DFT results

When hafnium iridium silicide (Hf₂IrSi₂) (space group P4/mbm, tetragonal) is calculated with PBEsol, the density of states within about 0.2 eV of the Fermi energy is 0.413 states/eV per atom.
We ran r2SCAN on Ta4Ti3W (space group P4/mmm) and found that its density of states within about 0.2 eV of the Fermi energy is 1.687 states/eV per atom.
We ran WC on Heusler TiCo2Al (space group Fm-3m) (+1% uniaxial strain along [001]) and found that its density of states within about 0.2 eV of the Fermi energy is 0.473 states/eV per atom, its mean magnitude of the group velocity on the Fermi surface is 2.900 10⁵ m/s, its spin polarisation of the electronic states near the Fermi level is 63.17 % and its largest local magnetic moment (spin contribution) is 0.581 μ_B. As measured, unstrained TiCo2Al (Fm-3m) has an ordered moment of 0.35 μB (for Co).
When Ti₂FeIr₂PdTl₂ (space group P4̄m2, tetragonal) is calculated with TM, the density of states within about 0.2 eV of the Fermi energy is 0.443 states/eV per atom.
We ran HSE06 on tin telluride (Sn₃Te) (space group P4/mmm, tetragonal) (remark: doubtful) and found that its density of states within about 0.2 eV of the Fermi energy is 0.370 states/eV per atom and its mean magnitude of the group velocity on the Fermi surface is 9.866 10⁵ m/s.
When MgIrRuFeC (space group Pmmm, orthorhombic) is calculated with PBEsol+SOC (remark: not the ground state), the density of states within about 0.2 eV of the Fermi energy is 0.881 states/eV per atom, the largest local magnetic moment (spin contribution) is 2.128 μ_B and the magnitude of the largest atomic orbital magnetic moment is 0.074 μ_B.
We ran HSE06 on Mg3Y4Ag (space group P4/mmm) (-0.5% biaxial strain in the (110) plane) and found that its density of states within about 0.2 eV of the Fermi energy is 0.688 states/eV per atom.
We ran OFR2 on infinite-layer SrCuO₂ (space group P4/mmm, tetragonal) (at 2 GPa) and found that its density of states within about 0.2 eV of the Fermi energy is 0.174 states/eV per atom and its mean magnitude of the group velocity on the Fermi surface is 6.879 10⁵ m/s.
When ordered Zr₂Te₂.₅S₀.₅ (space group C2/m, monoclinic) is calculated with LDA (remark: doubtful), the density of states within about 0.2 eV of the Fermi energy is 0.369 states/eV per atom.
We ran PBEsol on Sc₅PSe₄ (space group I4/m, tetragonal) and found that its density of states within about 0.2 eV of the Fermi energy is 0.507 states/eV per atom.
When manganese rhodium telluride (MnRhTe) (space group F4̄3m, cubic) is calculated with HSE06, the density of states within about 0.2 eV of the Fermi energy is 0.319 states/eV per atom, the spin polarisation of the electronic states near the Fermi level is 51.11 % and the largest local magnetic moment (spin contribution) is 4.251 μ_B.
When InAl3N2As2 (space group Cm) is calculated with PBEsol, the density of states within about 0.2 eV of the Fermi energy is 0.076 states/eV per atom.